When a random alloy of Ti$_{0.75}$V$_{0.25}$Au$_4$ (I4/m) is calculated with r²SCAN, the volume is 17.0 Å³/atom.
When a random alloy of MgSiP$_{1.267}$As$_{0.733}$ (I$\bar{4}$2d) is calculated with r²SCAN, the volume is 21.7 Å³/atom.
We ran r²SCAN on a random alloy of Si$_{2.875}$Fe$_{0.125}$N$_4$ (P6$_3$/m) and found that its volume is 10.5 Å³/atom.
When Fe(OH)Cl (P2$_1$/c) is calculated with r2SCAN+U+rVV10, the volume is 13.8 Å³/atom.
We ran r²SCAN on a random alloy of Mn$_{0.25}$Ti$_{0.75}$B (Pnma) and found that its volume is 10.1 Å³/atom.
We ran r²SCAN on AuAsO$_4$ (C2/c) and found that its volume is 15.3 Å³/atom.
We ran r²SCAN on a random alloy of SrCuTe$_{0.733}$S$_{0.267}$F (P4/nmm) and found that its volume is 19.7 Å³/atom.
We ran r²SCAN on Fe2BeSi (I4/mmm) and found that its volume is 9.9 Å³/atom.
We ran r²SCAN on a random alloy of Ni$_{1.5}$Pd$_{1.5}$B (Pnma) and found that its volume is 11.0 Å³/atom.
We ran r²SCAN on SrRuO$_4$ (I4$_1$/a) and found that its volume is 14.6 Å³/atom.
When a random alloy of Hf$_{0.233}$Ti$_{0.767}$N (Fm$\bar{3}$m) is calculated with r²SCAN, the volume is 10.1 Å³/atom.
We ran r2SCAN+rVV10 on a random alloy of Hg$_{0.5}$Mn$_{0.5}$Se (F$\bar{4}$3m) and found that its volume is 26.7 Å³/atom.
When CaGe2O5 (P1) is measured, the volume is 11.28 Å³/atom (diffraction). When titanite-type CaGe2O5 (C2/c) is calculated with r²SCAN, the volume is 11.4 Å³/atom.
When a random alloy of ZnSe$_{0.364}$S$_{0.636}$ (F$\bar{4}$3m) is calculated with r²SCAN, the volume is 20.7 Å³/atom.
We ran r2SCAN+rVV10 on a random alloy of MgTe$_{0.938}$O$_{0.062}$ (P6$_3$mc) and found that its volume is 31.4 Å³/atom.
We ran r2SCAN+rVV10 on H2TeO4 (P21/c) and found that its volume is 9.4 Å³/atom.
As measured, ZnMn2O4 (I41/amd) has a volume of 10.80 Å³/atom (diffraction). We ran r2SCAN+U on ZnMn2O4 (I41/amd) and found that its volume is 10.8 Å³/atom.
When Li2Y5In9 (P4/nmm) is measured, the volume is 24.20 Å³/atom (293 K, diffraction). We ran r²SCAN on Li$_2$Y$_5$In$_9$ (P4/nmm) and found that its volume is 24.5 Å³/atom.
We ran r²SCAN on a random alloy of Sc$_{0.25}$Y$_{0.75}$VO$_4$ (I4$_1$/amd) and found that its volume is 12.9 Å³/atom.
We ran r²SCAN on Cu$_2$InGaS$_4$ (I$\bar{4}$) and found that its volume is 19.9 Å³/atom.
We ran r2SCAN+rVV10 on a random alloy of SnS$_{0.1}$Te$_{0.9}$ (Pnma) and found that its volume is 31.6 Å³/atom.
When a random alloy of BaY1.5La0.5PdO5 (P4/mbm) is calculated with r²SCAN, the volume is 14.3 Å³/atom.
When Ba4S3 (R-3m) is calculated with r2SCAN+rVV10, the volume is 37.8 Å³/atom.
When a random alloy of NbN$_{0.733}$S$_{0.267}$ (P$\bar{6}$m2) is calculated with r²SCAN, the volume is 12.1 Å³/atom.